{"formula": "matlockite-type BaFCl", "case": "at 1.5 GPa", "xc": "DFT-r2SCAN", "mean electron mass [m_e]": 0.54}
{"formula": "alumotantite (aluminium tantalate)", "xc": "mBJ", "remark": "doubtful", "mean electron mass [m_e]": 1.06}
{"formula": "Ba2ZrSnO6", "sg": "P4/mmm", "xc": "DFT-PBE", "mean electron mass [m_e]": 0.39}
{"formula": "MgCdZn2Se4", "sg": "Amm2", "xc": "DFT-PBEsol", "mean electron mass [m_e]": 0.12}
{"formula": "TiO2-II", "sg": "Pbcn", "xc": "optB88-vdW", "remark": "doubtful", "mean electron mass [m_e]": 2.13, "measured": "TiO2 (anatase, I41/amd): electron mass = 1 m_e (single crystal)"}
{"formula": "Mo2SSe2Te", "sg": "Cm", "case": "+1.2% uniaxial strain along [001]", "xc": "r2SCAN+D3(BJ)", "mean electron mass [m_e]": 0.61}
{"formula": "NaMnAs", "sg": "P4/nmm", "case": "+2.4% biaxial strain in the (110) plane", "xc": "TASK", "mean electron mass [m_e]": 1.66}
{"formula": "Cd3SeTe2", "sg": "Imm2", "case": "-1.5% biaxial strain in the (010) plane", "xc": "DFT-PBEsol", "mean electron mass [m_e]": 0.05}
{"formula": "PdP2", "sg": "C2/c", "xc": "DFT (LDA)", "remark": "doubtful: the gap is so narrow that the bands may be inverted", "mean electron mass [m_e]": 0.12}
{"formula": "PbHfN2", "sg": "P3m1", "xc": "PBE+D3(BJ)", "mean electron mass [m_e]": 0.44}
{"formula": "SnSiC2", "sg": "P-6m2", "xc": "DFT (LDA)", "mean electron mass [m_e]": 0.30}
{"formula": "W4SSe7", "sg": "P3m1", "case": "+1.6% biaxial strain in the (0001) plane", "xc": "GFN1-xTB (tight binding)", "mean electron mass [m_e]": 0.63}
{"formula": "Li2W2O7", "sg": "P-1", "xc": "DFT-r2SCAN", "mean electron mass [m_e]": 3.56}
{"formula": "15R-zinc sulphide", "sg": "R3m", "case": "-2% biaxial strain in the (0001) plane", "xc": "DFT (LDA)", "mean electron mass [m_e]": 0.15, "measured": "unstrained ZnS (F-43m): electron mass = 0.2 m_e (infrared cyclotron resonance in pulsed fields)"}
{"formula": "K2NiF4-type Sr2ZrO4", "case": "+1.6% biaxial strain in the (001) plane", "xc": "RPBE", "remark": "doubtful", "mean electron mass [m_e]": 0.58}
{"formula": "In2Ga5AlN8", "sg": "Cm", "case": "+4.5% biaxial strain in the (100) plane, other dimensions held", "xc": "DFT-PBE", "mean electron mass [m_e]": 0.08}
{"formula": "InAlN2", "sg": "Pna21", "case": "+2% uniaxial strain along [010], other dimensions held", "xc": "DFT-r2SCAN", "mean electron mass [m_e]": 0.21}
{"formula": "Ge4SSe2Te", "sg": "Pm", "case": "-2% uniaxial strain along [010]", "xc": "DFT (LDA)", "remark": "doubtful", "mean electron mass [m_e]": 0.41}
{"formula": "RbO4Cl", "sg": "F-43m", "case": "+2.4% biaxial strain in the (001) plane, other dimensions held", "xc": "mBJ", "mean electron mass [m_e]": 1.12}
{"formula": "lithium peroxide", "sg": "P-62m", "xc": "DFT-r2SCAN", "remark": "doubtful", "mean electron mass [m_e]": 0.75}
{"formula": "Au8O3S", "sg": "P-42m", "case": "-0.8% biaxial strain in the (001) plane", "xc": "DFT-PBEsol", "mean electron mass [m_e]": 0.59}
{"formula": "Al3AsSb2", "sg": "P3m1", "xc": "DFT-PBE", "mean electron mass [m_e]": 0.09}
{"formula": "BTO", "sg": "C2221", "xc": "DFT-PBEsol", "mean electron mass [m_e]": 0.69, "measured": "BaTiO3 (P4mm): electron mass = 6.5 m_e (n-type)"}
{"formula": "Pb3HfZrTiO9", "sg": "P3m1", "case": "-1% biaxial strain in the (0001) plane", "xc": "revPBE", "mean electron mass [m_e]": 1.34}
{"formula": "layered lithium niobite", "case": "at 1.5 GPa", "xc": "mBJ", "mean electron mass [m_e]": 1.86}
{"formula": "SnPtS4", "sg": "C2/m", "case": "+3% uniaxial strain along [001], other dimensions held", "xc": "PBE+D3(BJ)", "mean electron mass [m_e]": 0.60}
{"formula": "Si5GeN8", "sg": "Pm", "case": "+1.5% uniaxial strain along [100]", "xc": "DFT (LDA)", "remark": "doubtful", "mean electron mass [m_e]": 0.71}
{"formula": "Pb2HfTiO6", "sg": "R3m", "xc": "DFT-PBE", "mean electron mass [m_e]": 1.23}
{"formula": "alpha-beryllium chloride", "sg": "Ibam", "xc": "r2SCAN+D3(BJ)", "mean electron mass [m_e]": 0.61}
{"formula": "MgSnO2", "sg": "P4mm", "case": "at 6 GPa", "xc": "PBE+D3(BJ)", "remark": "doubtful", "mean electron mass [m_e]": 0.57}
{"formula": "Al4PAs3", "sg": "Amm2", "xc": "DFT-PBE", "mean electron mass [m_e]": 0.31}
{"formula": "Li3PO4", "sg": "Pnma", "case": "-2% biaxial strain in the (001) plane", "xc": "DFT-PBEsol", "mean electron mass [m_e]": 0.63}